Simulation summary

Compound  Symmetry  Case  Method  Remark  Result  measured
wurtzite carborundum  -  N(C), substitution level 1/18  DFT-r2SCAN  -  theoretical largest energy gap near the Fermi level 2.774 eV; theoretical electronic gap between occupied and empty levels 0.000 eV  undoped SiC (2H, P63mc): band gap = 3.2 eV
cubic barium zirconium oxide  Pm-3m  neutral Baᵢ, supercell of 40 atoms  DFT (LDA)  -  theoretical largest energy gap near the Fermi level 2.314 eV; theoretical electronic gap between occupied and empty levels 0.000 eV  undoped BaZrO3 (cubic perovskite, Pm-3m): band gap = 5.3 eV
perovskite caesium cadmium fluoride  -  Hg(Cd), substitution level 1/8  DFT-HSE06  -  theoretical largest energy gap near the Fermi level 4.471 eV; theoretical electronic gap between occupied and empty levels 4.471 eV  -
PbFCl  Pmmn  -2% biaxial strain in the (100) plane  DFT-PBEsol  -  theoretical largest energy gap near the Fermi level 3.371 eV; theoretical electronic gap between occupied and empty levels 3.371 eV  unstrained PbFCl (P4/nmm): optical gap = 4.59 eV (single crystal, transmission edge)
K₃SbTe₄  I-43m  -  B3LYP  doubtful  theoretical largest energy gap near the Fermi level 1.488 eV  -
ZnBeSeTe  P3m1  -  RPBE  -  theoretical largest energy gap near the Fermi level 1.700 eV; theoretical electronic gap between occupied and empty levels 1.700 eV  -
ordered Sn₀.₂₅Ge₀.₅Si₀.₂₅O₂  Cmm2  Bi(Ge) (site 1 of 2), substitution level 1/4  HSE06+D3(BJ)  -  theoretical largest energy gap near the Fermi level 1.261 eV; theoretical electronic gap between occupied and empty levels 0.000 eV  -
W2S3Se  P3m1  -  rev-vdW-DF2  -  theoretical largest energy gap near the Fermi level 0.906 eV; theoretical electronic gap between occupied and empty levels 0.906 eV  -
TiSiC2  P3m1  V substituting for Ti, 1 in 9  rSCAN  -  theoretical largest energy gap near the Fermi level 1.119 eV; theoretical electronic gap between occupied and empty levels 0.000 eV  -
GaAl2N3  P3m1  Sn substituting for Ga, 1 in 4  PBEsol0  -  theoretical largest energy gap near the Fermi level 3.598 eV; theoretical electronic gap between occupied and empty levels 0.000 eV  GaAl2N3 (alloy, P63mc): band gap = 4.87 eV (film, optical transmittance and reflectance)
WS2  P63/mmc  Cl substituting for S, 1 in 16  PBE+D3(BJ)  -  theoretical largest energy gap near the Fermi level 0.625 eV; theoretical electronic gap between occupied and empty levels 0.000 eV  undoped WS2 (2H, P63/mmc): band gap = 1.35 eV (single crystal, 300 K, indirect, optical absorption)
CdZnSn2O6  R3  -  HSE06@PBE  -  theoretical largest energy gap near the Fermi level 2.951 eV; theoretical electronic gap between occupied and empty levels 2.951 eV  -